Crystal	Symmetry	Case	Method	Theoretical band gap [eV]	experiment
Li2TeCl6	P-31m	-	PBEsol+D3(BJ)	2.55	-
Mn2HfTeO8	Cmmm	spins alternating (001) planes	DFT (r2SCAN)	0.92	-
Ba3VN3	Cmcm	-	GW (G0W0 from HSE06)	0.79	-
MgZn2O3	P-3m1	+0.8% biaxial strain in the (0001) plane	hybrid DFT (HSE06)	3.28	MgZn2O3 (alloy, P63mc): band gap 3.99 eV (film, optical transmission)